Calculated properties

R8 Si [R-3] | EDIP (force field) (remark: doubtful: it relaxed to a cell whose proportions differ from the given one's by over 8%) | B<sub>0</sub> 101 GPa; vs measured: bulk modulus = 108 GPa (Si-XII (r8), pressure derivative fixed at 5, compression)
trigonal Hf1 Pt1 Se6 Ti1 [P3m1, No. 156], biaxial ε<sub>∥</sub> = +3%, (0001) plane | vdW-DF (remark: doubtful) | D(E) averaged from about 0.2 eV below to about 0.2 eV above E<sub>F</sub> 0.223 states/eV per atom
tetragonal ordered Sc<sub>0.6</sub>In<sub>0.4</sub>N [I4/mmm, No. 139] | DFT (PBEsol) | lowest optical phonon frequency at Γ (imaginary shown as negative) 101.1 cm^-1
tetragonal In2 S3 [I4<sub>1</sub>/amd, No. 141] | DFT-LDA | hole effective mass (harmonic mean over directions) 1.214 mₑ
tetragonal ordered Ga<sub>0.5</sub>Al<sub>0.5</sub>Sb [P-4m2, No. 115] | DFT (r2SCAN) | V/N 29.2 Å3/atom
trigonal Hf1 Mo1 Se3 Te1 [P3m1, No. 156] | PBE+D3(BJ) | V/N 22.6 Å3/atom
cubic CdS [F-43m, No. 216], uniaxial [111] strain of +1.5%, laterally clamped | PET-OMat-S (machine-learned potential) | lowest optical phonon frequency at Γ (imaginary shown as negative) 209.1 cm^-1
Ge1 In1 Sb1 Se4, free-standing 2D crystal | DFT (PBEsol) | calculated energy band gap 0.46 eV
rhombohedral Al1 Lu1 O3 [R-3c, No. 167], in the ScAlO<sub>3</sub> lattice | DFT (PBE) | calculated energy band gap 5.72 eV
Sn4C3Ge [P3m1] | r2SCAN+rVV10 | D(E) averaged from about 0.2 eV below to about 0.2 eV above E<sub>F</sub> 0.215 states/eV per atom
hexagonal Br2 N2 Nb1 Sc1 [P-6m2, No. 187] | rev-vdW-DF2 | lowest optical phonon frequency at Γ (imaginary shown as negative) 52.21 cm^-1
cristobalite-type BPO<sub>4</sub>, biaxial ε<sub>∥</sub> = -1.6%, (001) plane | DFT (PBEsol) | V/N 10.4 Å3/atom; vs measured: unstrained BPO4 (I-4): volume = 10.38 Å³/atom (diffraction)
α-cristobalite GeO2 [P41212] | GW (G0W0@PBE) | calculated lowest direct band-gap energy E<sub>dir</sub> 5.831 eV; vs measured: GeO2 (rutile, P42/mnm): band gap = 4.68 eV (10 K, optical absorption)
rhombohedral Au3 Ba2 O8 Sb3 [R32, No. 155] | PW91 | V/N 16.6 Å3/atom
orthorhombic In2 N5 Sc2 Y1 [Imm2, No. 44] | DFT (r2SCAN) | effective mass of electrons 0.32 mₑ
tetragonal Cd1 Mo1 O6 Te1 [P-42<sub>1</sub>m, No. 113], biaxial ε<sub>∥</sub> = -1.2%, (001) plane | PBE+D3(BJ) | unit cell dimension a 5.234 Å | lattice parameter c 9.160 Å | density 5.717 g/cm^3 | mean nearest-neighbour (NN) spacing 1.876 Å | shortest Te–neighbor distance in the first coordination shell 1.917 Å | d<sub>max</sub> from Te to its first coordination shell 2.135 Å; vs measured: unstrained Cd1 Mo1 O6 Te1 (tetragonal, P-421m): a = 5.284 Å, density = 5.682 g/cm³ (X-ray density)